r²SCAN predicts that ThNBr (P4/nmm) (remark: without LO-TO splitting) has a highest optical phonon frequency at Γ of 581 1/cm.
PBEsol gives open-framework Si (Si24) (Cmcm) (+3.38% shear strain between [010] and [001]) (remark: without LO-TO splitting) a highest optical phonon frequency at Γ of 527 1/cm. In experiments on unstrained Si (diamond cubic, Fd-3m), the highest zone-centre phonon is 520 cm⁻¹ (single crystal, micro-Raman).
HSE06 predicts that As4 Zr3 (I-43d, No. 220) (remark: without LO-TO splitting) has a highest optical phonon frequency at Γ of 231 1/cm.
r²SCAN gives Pb4Cd2S3Se3 (C2/m) (remark: without LO-TO splitting) a highest optical phonon frequency at Γ of 213 1/cm.
HSE06+D3(BJ) gives Bi3 O2 S3 (I4/mmm, No. 139) (+0.8% biaxial strain in the (001) plane) (remark: without LO-TO splitting) a highest optical phonon frequency at Γ of 558 1/cm.
r²SCAN gives Cs1 H2 Na1 Pd1 (I4mm, No. 107) (remark: without LO-TO splitting) a highest optical phonon frequency at Γ of 1757 1/cm.
PET-OMat-S (machine-learned potential) predicts that Al2 Ga2 N7 Sc3 (R-3m, No. 166) (on the lattice of Sc3In2Al2N7) (remark: without LO-TO splitting) has a highest optical phonon frequency at Γ of 630 1/cm.
PBEsol gives gallium nitride (P42/mnm, No. 136) (at 12 GPa) (remark: without LO-TO splitting) a highest optical phonon frequency at Γ of 785 1/cm. In the lab, GaN (F-43m) at ambient pressure shows a highest zone-centre phonon of 552 cm⁻¹.
r²SCAN predicts that AuSnAs (P3m1) (remark: without LO-TO splitting) has a highest optical phonon frequency at Γ of 127 1/cm.
r²SCAN predicts that Pb1 Se3 Te1 Zn3 (P3m1, No. 156) (remark: without LO-TO splitting) has a highest optical phonon frequency at Γ of 207 1/cm.
PBEsol predicts that Hg3NI3 (Pm) (remark: without LO-TO splitting) has a highest optical phonon frequency at Γ of 495 1/cm.
r²SCAN predicts that beta-silver cadmium iodide (I-42m, No. 121) (+2.4% biaxial strain in the (100) plane) (remark: without LO-TO splitting) has a highest optical phonon frequency at Γ of 139 1/cm.
MACE-MPA-0 (machine-learned potential) predicts that 27R-SiC (R3m) (-3% uniaxial strain along [1-100]) (remark: without LO-TO splitting) has a highest optical phonon frequency at Γ of 879 1/cm. In the lab, unstrained SiC (3-layer polytype, F-43m) shows a highest zone-centre phonon of 795 cm⁻¹ (Raman).
HSE06 predicts that Ag2 Cu1 Rb1 S2 (I4/mmm, No. 139) (remark: without LO-TO splitting) has a highest optical phonon frequency at Γ of 420 1/cm.
PET-MAD-S 1.6 (machine-learned potential) predicts that CSn3 (P3m1) (remark: without LO-TO splitting) has a highest optical phonon frequency at Γ of 594 1/cm.
PBEsol predicts that NbMo7 (I4/mmm) (remark: without LO-TO splitting) has a highest optical phonon frequency at Γ of 255 1/cm.
r²SCAN gives WO3 (P-421m) (-2.25% biaxial strain in the (100) plane, other dimensions held) (remark: without LO-TO splitting) a highest optical phonon frequency at Γ of 1058 1/cm.
PBEsol predicts that In3 Ti1 (I4/mmm, No. 139) (remark: without LO-TO splitting) has a highest optical phonon frequency at Γ of 196 1/cm.
PBEsol gives As3 Ga8 P4 Sb1 (P3m1, No. 156) (on the lattice of In8P4As3Sb) (remark: without LO-TO splitting) a highest optical phonon frequency at Γ of 282 1/cm.
PBEsol gives thorium(IV) phosphide (R-3m, No. 166) (remark: without LO-TO splitting) a highest optical phonon frequency at Γ of 297 1/cm.
HSE06 gives Al1 B4 N4 P1 (R3m, No. 160) (remark: without LO-TO splitting) a highest optical phonon frequency at Γ of 1196 1/cm.
r²SCAN predicts that Cd1 Cs2 La2 S6 Zn1 (Amm2, No. 38) (remark: without LO-TO splitting) has a highest optical phonon frequency at Γ of 309 1/cm.
PBEsol predicts that Hg4 S1 Se3 (P3m1, No. 156) (remark: without LO-TO splitting) has a highest optical phonon frequency at Γ of 246 1/cm.
PET-MAD-S 1.6 (machine-learned potential) gives Ca1 Sn1 Te2 (R-3m, No. 166) (remark: without LO-TO splitting) a highest optical phonon frequency at Γ of 185 1/cm.
WC predicts that dicobalt carbide (Pnnm, No. 58) (remark: without LO-TO splitting) has a highest optical phonon frequency at Γ of 708 1/cm.
LDA predicts that 3R-copper aluminum oxide (remark: without LO-TO splitting) has a highest optical phonon frequency at Γ of 775 1/cm. In the lab, it shows a highest zone-centre phonon of 767 cm⁻¹ (delafossite, powder, Raman spectroscopy).
MACE-MPA-0 (machine-learned potential) predicts that Ni3 O6 Pt1 (R3, No. 146) (+2% biaxial strain in the (0001) plane) (remark: without LO-TO splitting) has a highest optical phonon frequency at Γ of 546 1/cm.
PET-OMat-S+D3(BJ) (machine-learned potential) gives Au3 Na1 Se4 Zr1 (P-43m, No. 215) (remark: without LO-TO splitting) a highest optical phonon frequency at Γ of 266 1/cm.
rVV10 predicts that Br2 Cl1 I1 (C2/m, No. 12) (remark: doubtful: it relaxed to a cell whose proportions differ from the given one's by over 8%; without LO-TO splitting) has a highest optical phonon frequency at Γ of 239 1/cm.
PET-OMat-S+D3(BJ) (machine-learned potential) predicts that Au1 La1 Se2 (Pnnm, No. 58) (remark: without LO-TO splitting) has a highest optical phonon frequency at Γ of 222 1/cm.
r²SCAN gives Ge2BiSbS5 (Cm) (remark: without LO-TO splitting) a highest optical phonon frequency at Γ of 301 1/cm.
r²SCAN predicts that Mo2Ru3Ni (P3m1) (remark: without LO-TO splitting) has a highest optical phonon frequency at Γ of 250 1/cm.